2H-Si0.5Ge0.5 by Tersoff (force field) → G_H 56.95 GPa, E_Hill 140.0 GPa, E − E(R3) -301.4 meV atom⁻¹, Poisson's ratio (Voigt–Reuss–Hill average) 0.230, Vickers hardness (empirical model) 8.599 GPa, polycrystalline longitudinal sound velocity 6.424 km s⁻¹
Zn3SeTe2 in P3m1, No. 156 by Stillinger-Weber (force field) → G_H 28.27 GPa, E_Hill 74.68 GPa, c11 114.5 GPa, c12 54.16 GPa, c13 45.30 GPa, c33 107.4 GPa
Y3Sc4GaN8 in Pmmm, No. 47 by PBEsol → G_H 126.6 GPa, E_Hill 311.0 GPa
YInNi2O6 in R3, No. 146 by PET-OMat-S (machine-learned potential) → G_H 52.91 GPa, E_Hill 136.5 GPa, c11 224.8 GPa, c12 110.8 GPa, c13 71.39 GPa, c33 109.3 GPa
InGa2N3 in Imm2, No. 44 by PBEsol → G_H 83.66 GPa, E_Hill 215.2 GPa, Poisson's ratio (Voigt–Reuss–Hill average) 0.286, Vickers hardness (empirical model) 12.63 GPa, polycrystalline longitudinal sound velocity 6.556 km s⁻¹
beta-HgS by LDA → G_H 15.57 GPa, E_Hill 43.34 GPa, c11 77.51 GPa, c12 61.71 GPa, c44 24.46 GPa, Poisson's ratio (Voigt–Reuss–Hill average) 0.392 [expt.: C11 81.3 GPa (β, 300 K), C12 62.2 GPa (β, 300 K), C44 26.4 GPa (β, 300 K)]
LiBPbO4 in I-4 by SevenNet-0 (machine-learned potential) → G_H 26.68 GPa, E_Hill 69.01 GPa, c11 98.54 GPa, c12 32.38 GPa, c13 43.71 GPa, c33 67.72 GPa
SiS2 in P3_221, No. 154 by MACE-MPA-0 (machine-learned potential) → G_H 19.97 GPa, E_Hill 49.80 GPa, c11 47.94 GPa, c12 24.47 GPa, c13 15.60 GPa, c33 95.34 GPa
ordered Si1.5Ge0.5C in P3m1, No. 156 by PET-OMAD-S (machine-learned potential) → G_H 51.66 GPa, E_Hill 138.1 GPa, c11 219.5 GPa, c12 84.50 GPa, c13 114.5 GPa, c33 205.7 GPa
ordered CdSe0.25Te0.75 in Pmm2, No. 25 by LDA → G_H 15.45 GPa, E_Hill 41.82 GPa, Poisson's ratio (Voigt–Reuss–Hill average) 0.353, polycrystalline longitudinal sound velocity 3.393 km s⁻¹, transverse acoustic velocity v_T in polycrystalline form 1.615 km s⁻¹
MoAg in Pmma, No. 51 by EAM (force field) → G_H 35.73 GPa, E_Hill 98.59 GPa, Poisson's ratio (Voigt–Reuss–Hill average) 0.380, polycrystalline longitudinal sound velocity 4.352 km s⁻¹, transverse acoustic velocity v_T in polycrystalline form 1.917 km s⁻¹, Θ_D (elastic) 248.6 K
PtPd4NiSi3 in Pm, No. 6 by SevenNet-0 (machine-learned potential) (remark: doubtful: it relaxed to a cell whose proportions differ from the given one's by over 8%) → G_H 19.54 GPa, E_Hill 56.46 GPa
Ga5P2As2Sb in I-4m2 by GFN1-xTB (tight binding) → G_H 29.72 GPa, E_Hill 76.78 GPa, c11 107.9 GPa, c12 29.71 GPa, c13 46.84 GPa, c33 90.22 GPa
Zr2VRu3Si3 in Amm2, No. 38 by PET-OMat-S (machine-learned potential) → G_H 94.22 GPa, E_Hill 242.1 GPa
ordered Cd0.125Mg0.875S0.75Te0.25 in P3m1, No. 156 by PET-OMat-S (machine-learned potential) → G_H 16.07 GPa, E_Hill 43.25 GPa, c11 70.92 GPa, c12 37.34 GPa, c13 31.67 GPa, c33 76.95 GPa
Mn2FeTe3 in R32, No. 155 by PET-OMat-S (machine-learned potential) → G_H 24.90 GPa, E_Hill 59.46 GPa, c11 68.52 GPa, c12 24.43 GPa, c13 15.82 GPa, c33 48.65 GPa
ordered Si0.5Sn0.5 in P6_3mc, No. 186 by PBEsol → G_H 37.33 GPa, E_Hill 93.18 GPa, E − E(Pmm2) 1.22 meV atom⁻¹, Poisson's ratio (Voigt–Reuss–Hill average) 0.248, Vickers hardness (empirical model) 5.637 GPa, polycrystalline longitudinal sound velocity 4.960 km s⁻¹
Ga5BN4P2 in P3m1, No. 156 by PET-OMAD-S (machine-learned potential) → G_H 79.28 GPa, E_Hill 201.4 GPa, c11 246.9 GPa, c12 100.2 GPa, c13 73.10 GPa, c33 334.1 GPa
Ni4MnCu3 in I4/mmm, No. 139 by MACE-MPA-0 (machine-learned potential) → G_H 74.51 GPa, E_Hill 193.3 GPa, c11 281.3 GPa, c12 59.80 GPa, c13 133.3 GPa, c33 215.2 GPa
zinc-blende HgSe in F-43m by PBEsol → G_H 14.05 GPa, E_Hill 38.65 GPa, c11 61.19 GPa, c12 46.88 GPa, c44 22.03 GPa [expt.: shear modulus 14.8 GPa (isotropic average of measured elastic constants), C11 59.5 GPa (300 K, 10 MHz ultrasonic pulse-echo), C12 51.05 GPa (0 K, 10 MHz ultrasonic pulse-echo), C44 22.01 GPa (300 K, 10 MHz ultrasonic pulse-echo)]
ordered MgSn0.5Si0.5As2 in C2, No. 5 by MACE-MPA-0 (machine-learned potential) → G_H 20.56 GPa, E_Hill 55.49 GPa, Poisson's ratio (Voigt–Reuss–Hill average) 0.350, polycrystalline longitudinal sound velocity 4.753 km s⁻¹, transverse acoustic velocity v_T in polycrystalline form 2.286 km s⁻¹, Θ_D (elastic) 257.9 K
Li4AgInSn2 in R-3m by PET-OMat-S (machine-learned potential) → G_H 13.42 GPa, E_Hill 35.95 GPa, c11 72.23 GPa, c12 25.21 GPa, c13 14.29 GPa, c33 82.97 GPa
h-ScN in P63/mmc, started as wurtzite by PBE → G_H 69.80 GPa, E_Hill 182.9 GPa, c11 215.9 GPa, c12 159.7 GPa, c13 89.14 GPa
ZnCr2Te4 in Fd-3m, No. 227 by PET-OMat-S (machine-learned potential) → G_H 21.84 GPa, E_Hill 57.39 GPa, c11 78.81 GPa, c12 37.74 GPa, c44 22.75 GPa, Poisson's ratio (Voigt–Reuss–Hill average) 0.314
rock-salt TmN by SevenNet-l3i5 (machine-learned potential) → G_H 124.0 GPa, E_Hill 300.1 GPa, c11 338.9 GPa, c12 89.01 GPa, c44 123.4 GPa, Poisson's ratio (Voigt–Reuss–Hill average) 0.210
ordered Hg0.5Zn0.5Se in P6_3mc, No. 186 by LDA → G_H 20.45 GPa, E_Hill 55.27 GPa, c11 86.24 GPa, c12 49.53 GPa, c13 44.34 GPa, c33 110.9 GPa
ordered ScGa0.5Al0.5O3 in R3, No. 146 by SevenNet-0 (machine-learned potential) → G_H 79.72 GPa, E_Hill 208.1 GPa, c11 321.4 GPa, c12 156.6 GPa, c13 106.7 GPa, c33 246.1 GPa
SnN in Fm-3m, No. 225 by MACE-MPA-0 (machine-learned potential) → G_H 58.83 GPa, E_Hill 156.7 GPa, c11 253.2 GPa, c12 106.1 GPa, c44 50.66 GPa
AlSb in Pa-3 by MACE-MPA-0 (machine-learned potential) → G_H 22.75 GPa, E_Hill 59.16 GPa, c11 79.77 GPa, c12 34.14 GPa, c44 22.71 GPa, Poisson's ratio (Voigt–Reuss–Hill average) 0.300 [expt.: AlSb (F-43m): shear modulus 31.9 GPa, Young's modulus 83 GPa (polycrystal, 298 K), Poisson's ratio 0.26 (polycrystal, 298 K)]
ordered Mg0.25Cd0.25Zn0.5Se in Pm, No. 6 by PET-OMAD-S+D3(BJ) (machine-learned potential) → G_H 19.22 GPa, E_Hill 51.96 GPa, Poisson's ratio (Voigt–Reuss–Hill average) 0.352, polycrystalline longitudinal sound velocity 4.072 km s⁻¹, transverse acoustic velocity v_T in polycrystalline form 1.947 km s⁻¹, Θ_D (elastic) 226.4 K
CSi3 in R3m, No. 160 by SevenNet-0 (machine-learned potential) → G_H 44.74 GPa, E_Hill 117.5 GPa, c11 150.6 GPa, c12 59.88 GPa, c13 84.95 GPa, c33 209.4 GPa
GaAlPBi in Pmm2, No. 25 by r2SCAN+rVV10 → G_H 35.35 GPa, E_Hill 89.43 GPa, Poisson's ratio (Voigt–Reuss–Hill average) 0.265, polycrystalline longitudinal sound velocity 4.479 km s⁻¹, transverse acoustic velocity v_T in polycrystalline form 2.533 km s⁻¹, Θ_D (elastic) 285.4 K